Calculated properties

Formula, Space group, Case, lab value, Method, Remark, Result
Tl2PdCl6, No. 225, -, -, r2SCAN meta-GGA, -, mean atomic volume 26.3 Å³/atom
Sr2XeO6, No. 14, -, -, DFT (PBE), -, total magnetic moment per atom 0.00 μB per atom
AgBiOS, No. 31, -, -, HSE06 hybrid DFT, -, total magnetic moment per atom 0.00 μB per atom
Ga3O4F, No. 147, -, -, r²SCAN+rVV10, -, mean atomic volume 10.0 Å³/atom
LaNd2Ta3O12, No. 36, -, -, r²SCAN+rVV10, -, modulus of rigidity 71 GPa; Young's modulus 182 GPa
(C4H8S2)(Br2), P-1, -, -, r²SCAN+D4, -, total magnetic moment per atom 0.00 μB per atom
Rb3MgH5, No. 140, -, -, an optimally tuned hybrid with spin-orbit coupling, -, calculated band gap 5.80 eV
Hf2Pd2Hg, P4/mbm, -, -, r2SCAN meta-GGA, -, total magnetic moment per atom 0.00 μB per atom
CaMn2F10, No. 5, -, -, r²SCAN+U, the magnetic order is undecided, total magnetic moment per atom 0.00 μB per atom
potassium ozonide, No. 63, -, -, r2SCAN meta-GGA, the magnetic order is undecided, maximum local magnetic moment 0.30 μB; saturation magnetic polarisation J_s 0.00 T; energy by which FM order is favored over the best competing order 0.0 meV per magnetic atom
cubic perovskite SrTaO3, Pm-3m, -, -, r2SCAN meta-GGA, -, mean atomic volume 13.1 Å³/atom
CsCr2NS2, No. 123, -, -, DFT (PBE), -, total magnetic moment per atom 0.00 μB per atom
BaCaB4O8, No. 3, -, -, r2SCAN meta-GGA, -, total magnetic moment per atom 0.00 μB per atom
Eu2PtAsCl, No. 160, -, -, r2SCAN meta-GGA, -, density ρ 8.10 g/cm3; energy relative to competing phases 61 meV per atom; energy of cohesion 4.51 eV atom⁻¹; density of states at the Fermi level 0.31 per eV per atom
Sc2ZrOs2Cd, No. 123, -, -, r2SCAN meta-GGA, -, total magnetic moment per atom 0.00 μB per atom
CaCo2O4, P2/m, no spin, -, r²SCAN+U, -, E_form -1.80 eV atom⁻¹
Na3MnScO3F2, No. 156, -, -, r²SCAN+U, -, calculated direct gap E_g^dir 2.71 eV
uranyl chloride, No. 12, -, -, r²SCAN+U, -, energy relative to competing phases 30 meV per atom
Hg3Se2Cl2, No. 199, -, band gap 3.2 eV (diffuse reflectance), HSE06 hybrid DFT, -, calculated direct gap E_g^dir 2.96 eV
ZrTa2V6, No. 164, -, -, DFT (PBE), -, modulus of rigidity 31 GPa; Young's modulus 89 GPa
KCrF3, I4/mcm, -, -, r2SCAN meta-GGA, -, density ρ 3.37 g/cm3; energy relative to competing phases 68 meV per atom; energy of cohesion 4.27 eV atom⁻¹
MgMnO3, No. 161, transition: Curie, -, "r²SCAN+U fit to orders, Monte Carlo", -, T_C (energy-mapping method) 103 K
Ta5B3, No. 140, -, -, DFT (PBE), -, total magnetic moment per atom 0.00 μB per atom
CuICl, No. 8, -, -, r²SCAN+rVV10, -, E_form -0.45 eV atom⁻¹
SrMg4PbSb2, No. 166, -, -, HSE06 hybrid DFT, -, calculated direct gap E_g^dir 1.29 eV
Mn4CoIrGa2, No. 31, -, -, r2SCAN meta-GGA, -, maximum local magnetic moment 3.64 μB; saturation magnetic polarisation J_s 0.00 T; magnitude of the spin polarisation of the Fermi-level density of states 0.0 %; energy by which FM order is favored over the best competing order -133 meV per magnetic atom
Pb7Fe7F34, No. 2, -, -, r²SCAN+U, -, density ρ 6.04 g/cm3; energy relative to competing phases 4 meV per atom
Hf2BiS, P-3m1, -, -, r²SCAN+rVV10, -, mean atomic volume 21.9 Å³/atom
Gd2CH2, No. 164, -, -, r2SCAN meta-GGA, -, modulus of rigidity 61 GPa; Young's modulus 151 GPa
TlTaOCl4, No. 12, -, -, r²SCAN+rVV10, -, density ρ 5.46 g/cm3; energy of cohesion 4.55 eV atom⁻¹
Li7Pt2As3, P3m1, -, -, r2SCAN meta-GGA, -, modulus of rigidity 35 GPa; Young's modulus 89 GPa
KBa2Ga5Si, No. 187, -, -, r2SCAN meta-GGA, -, total magnetic moment per atom 0.00 μB per atom